Computed values

DFT-PBE gives rhombohedral ordered CoGe0.25Si0.75 [R3, #146] (-1.5% biaxial strain in the (0001) plane) a volume of 11.1 Å³ per atom.
DFT-PBE gives monoclinic Ge2Ni3PdSi2 [Pm, #6] (-0.75% biaxial strain in the (010) plane) a volume of 13.6 Å³ per atom.
Experiment gives CdO4S (Pmn21) a volume of 12.12 Å³/atom (diffraction). TPSS predicts that tetragonal CdO4S [I-4, #82] has a volume of 19.0 Å³ per atom.
When unstrained O2Si (P3121) is measured, the volume is 12.58 Å³/atom (diffraction). DFT-PBE gives α-quartz O2Si (-0.5% biaxial strain in the (0001) plane) a volume of 13.3 Å³ per atom.
As measured, CdTe (F-43m) has a volume of 34.01 Å³/atom (diffraction). DFT-r2SCAN gives wurtzite CdTe a volume of 35.3 Å³ per atom.
DFT-PBEsol gives hexagonal CoCuIn2 [P-6m2, #187] (at 3 GPa) a volume of 15.8 Å³ per atom.
DFT-PBE gives monoclinic HfNbO8V2 [P2, #3] (spins alternating (001) planes) a volume of 12.5 Å³ per atom.
DFT (LDA) predicts that trigonal BInN2 [P3m1, #156] has a volume of 10.1 Å³ per atom.
AM05 predicts that LaLuO3 [P3m1] (+1.6% uniaxial strain along [0001]) has a volume of 14.3 Å³ per atom.
r2SCAN+D3(BJ) gives ScHO2 [P63/mmc] a volume of 10.0 Å³ per atom.
DFT-r2SCAN gives tetragonal AgC2ZnZr [I-4m2, #119] a volume of 18.9 Å³ per atom.
When Ag2C4N4S4Zn (C2/c) is measured, the volume is 19.50 Å³/atom (178 K, diffraction). DFT-PBEsol gives monoclinic Ag2C4N4S4Zn [C2/c, #15] a volume of 20.1 Å³ per atom.
Experimentally, unstrained CSi (P3m1) has a volume of 10.35 Å³/atom (diffraction). PET-MAD-S 1.6 (machine-learned potential) gives 14H-CSi (-0.8% uniaxial strain along [11-20]) a volume of 10.3 Å³ per atom.
MACE-MPA-0 (machine-learned potential) gives tetragonal Br4Cl2Li2Sn [I4/mmm, #139] a volume of 31.0 Å³ per atom.
PET-OMAD-S (machine-learned potential) predicts that orthorhombic Ag2AuSn3 [Fmm2, #42] (-1% uniaxial strain along [100]) has a volume of 21.1 Å³ per atom.
PBE+U predicts that hexagonal Cd2EuNb6Sn4 [P6/mmm, #191] has a volume of 22.1 Å³ per atom.
PET-MAD-S 1.6+D3(BJ) (machine-learned potential) gives trigonal ordered Hg0.5Zn0.5Te [P3m1, #156] (P3m1 order with 33% unlike pairs) a volume of 31.3 Å³ per atom.
Experimentally, ZrO2 (P42/nmc) has a volume of 11.16 Å³/atom (diffraction). rigid-ion Morse (force field) gives ZrO2 [P42/nmc] (remark: doubtful: this method may have relaxed the cell to another structure than the given one) a volume of 11.0 Å³ per atom.
DFT-PBEsol gives orthorhombic ordered Sn0.1Si0.4Ge0.5 [Imm2, #44] a volume of 22.5 Å³ per atom.
SevenNet-0+D3(BJ) (machine-learned potential) gives rhombohedral ordered In0.5Al1.5O3 [R3, #146] (+3% biaxial strain in the (11-20) plane) a volume of 9.9 Å³ per atom.
DFT-PBE gives trigonal AsGa3PSb [P3m1, #156] a volume of 25.2 Å³ per atom.
PBEsol+D3 gives orthorhombic AgAlSSe [I212121, #24] (-3% biaxial strain in the (001) plane) a volume of 21.7 Å³ per atom.
DFT-PBEsol gives rhombohedral AgKO6Ta2 [R32, #155] a volume of 12.4 Å³ per atom.
In experiments on unstrained Cl2Mg (P-3m1), the volume is 22.68 Å³/atom (diffraction). PBEsol+D3 predicts that tetragonal Cl2Mg [P42/mnm, #136] (-2% biaxial strain in the (001) plane) has a volume of 20.6 Å³ per atom.
PET-MAD-S 1.6 (machine-learned potential) gives tetragonal Ba2O6SnTi [P4/mmm, #123] a volume of 13.5 Å³ per atom.
DFT-PBEsol predicts that trigonal ordered Ga0.75Al0.25N [P3m1, #156] (+2.4% biaxial strain in the (10-10) plane) has a volume of 11.5 Å³ per atom.
PBE+D3(BJ) gives trigonal CuInP2Se6 [P-31c, #163] a volume of 22.7 Å³ per atom.
Measurements on unstrained O2Sn (P42/mnm) find a volume of 11.92 Å³/atom (diffraction). rigid-ion Morse (force field) gives rutile O2Sn (+1.2% biaxial strain in the (110) plane) a volume of 12.2 Å³ per atom.
DFT-r2SCAN gives orthorhombic H2NbSc [Pmmm, #47] (+1.6% uniaxial strain along [100]) a volume of 11.8 Å³ per atom.
Measurements on Hf (P63/mmc) find a volume of 22.35 Å³/atom (diffraction). DFT-r2SCAN gives hcp Hf a volume of 22.2 Å³ per atom.
DFT-r2SCAN gives trigonal ordered Sn0.25Ge0.5625Si0.1875 [P3m1, #156] a volume of 25.1 Å³ per atom.
DFT-PBEsol predicts that rhombohedral O6PbSrZr2 [R3m, #160] has a volume of 14.4 Å³ per atom.